Calculated properties

1. orthorhombic TiNbW2N4 (space group Pmm2, #25): HSE06 (remark: doubtful: it includes the strain energy of another functional's geometry) formation energy per atom -0.84 eV per atom
2. tetragonal TaAg2Cu3 (space group P4mm, #99): PBEsol formation energy per atom 0.13 eV per atom
3. hexagonal RbICl2 (space group P6_3/mmc, #194): HSE06 formation energy per atom -1.20 eV per atom; vs experiment: RbICl2 (Pnma): formation enthalpy -491.3 kJ/mol (powder, reaction calorimetry with aqueous silver nitrate)
4. trigonal BiSeCl (space group P3m1, #156): RPA@r2SCAN formation energy per atom -0.70 eV per atom